At the DFT (r2SCAN) level, ZrMoP in Pnma shows a volume of 16.1 Å³ per atom.
According to DFT (r2SCAN), Rb₂LuSi₄O₁₀F in P2₁/m has a volume of 15.2 Å³ per atom. In the lab, it shows a volume of 15.16 Å³/atom (298 K, diffraction).